First-principles data

r²SCAN+rVV10 predicts that Ga3AlSb4 (space group P-43m) has a calculated band gap E_g of 0.71 eV.

r²SCAN+rVV10 gives YAgS2 (space group R3m) a calculated band gap E_g of 1.97 eV.

DFT (r2SCAN) gives Ba6ZrO8 (space group Fm-3m) a calculated band gap E_g of 3.02 eV.

In experiments on MgSnO3 (phase not stated), the optical gap is 3.38 eV (film, direct allowed, spray-deposited from 1:1 Mg:Sn solution, annealed at 500 C, Tauc plot). DD-r²SCANH with spin-orbit coupling predicts that ilmenite-type magnesium metastannate (space group R-3) has a calculated band gap E_g of 5.99 eV.

Measurements on Sb2Se2S (alloy, Pnma) find a band gap of 1.25 eV (nanostructure, optical absorption). hybrid DFT (HSE06) gives Sb2Se2S (space group Pnma) a calculated band gap E_g of 1.39 eV.

DFT (r2SCAN) predicts that MgTiN2 (space group Pnma) has a calculated band gap E_g of 0.93 eV.

When LaScO3 (Pnma) is measured, the band gap is 6.0 eV (onset of optical conductivity). GW (G0W0 from r²SCAN) gives orthorhombic LaScO3 (space group Pnma) (start: r²SCAN) a calculated band gap E_g of 6.99 eV.

GW (G0W0 from r²SCAN) predicts that CaFe2O4-type BaLa2O4 (start: r²SCAN) has a calculated band gap E_g of 5.02 eV.

hybrid DFT (HSE06) predicts that ZnBeGe2N4 (space group Pc) has a calculated band gap E_g of 3.99 eV.

hybrid DFT (HSE06) gives Mn16O31Se (space group Cm) a calculated band gap E_g of 0.96 eV.

hybrid DFT (HSE06) predicts that GaAlSe3 (space group Cc) has a calculated band gap E_g of 2.51 eV.

DFT (r2SCAN) predicts that Ga2GeS4 (space group C2/m) has a calculated band gap E_g of 0.22 eV.

hybrid DFT (HSE06) gives diaspore (aluminum oxide hydroxide) a calculated band gap E_g of 7.63 eV.

r²SCANh gives Bi2NiO6 (space group P42/mnm) a calculated band gap E_g of 0.47 eV.

hybrid DFT (HSE06) gives AgHg2BS4 (space group Pmn21) a calculated band gap E_g of 1.66 eV.

Experiment gives Bi12GeO20 (I23) a band gap of 3.25 eV (optical). HSE06 with spin-orbit coupling predicts that sillenite Bi12GeO20 has a calculated band gap E_g of 3.28 eV.

hybrid DFT (HSE06) predicts that Cs2LiRuI6 (space group P-3m1) has a calculated band gap E_g of 1.77 eV.

GW (G0W0 from r²SCAN) predicts that wurtzite-derived Mg2SbN3 (space group Cmc21) (start: r²SCAN) has a calculated band gap E_g of 3.08 eV.

hybrid DFT (HSE06) gives CuAu-ordered GaAlAs2 a calculated band gap E_g of 1.82 eV.

hybrid DFT (HSE06) predicts that ZnInAsTe (space group Pmn21) has a calculated band gap E_g of 1.23 eV.

hybrid DFT (HSE06) gives BaLaZnTe3 (space group Pnma) a calculated band gap E_g of 0.00 eV.

hybrid DFT (HSE06) predicts that Mg2Al2O5 (space group Ima2) has a calculated band gap E_g of 5.11 eV.

r²SCAN+U predicts that La11V4O26 (space group P1) has a calculated band gap E_g of 1.30 eV.

HSE06 with spin-orbit coupling gives CaPbTe2 (space group R-3m) a calculated band gap E_g of 1.15 eV.

hybrid DFT (HSE06) predicts that KNa3Ga4Te6 (space group C2/m) has a calculated band gap E_g of 1.80 eV.

In experiments on Sb2Se3 (Pnma), the band gap is 1.2 eV (orthorhombic, 0 K, approximate). HSE06+D3 predicts that Sb2Se3 (antimony(III) selenide) (space group Pnma) has a calculated band gap E_g of 1.36 eV.

DFT (r2SCAN) gives Cs2SrCl4 (space group I4/mmm) a calculated band gap E_g of 5.55 eV.

HSE06+D3 gives CuAl2AsSe2 (space group I-4m2) a calculated band gap E_g of 1.93 eV.

DD-r²SCANH predicts that Ti(CO3)2 (titanium(IV) carbonate) (space group Pa-3) has a calculated band gap E_g of 4.89 eV.

r²SCANh predicts that ReBe16Sn15As32 (space group P-4) has a calculated band gap E_g of 0.91 eV.

DFT (r2SCAN) gives CaBi2Te4 (space group R-3m) a calculated band gap E_g of 1.22 eV.

DFT (r2SCAN) predicts that Zr3NiB3 (space group Cmcm) has a calculated band gap E_g of 0.00 eV.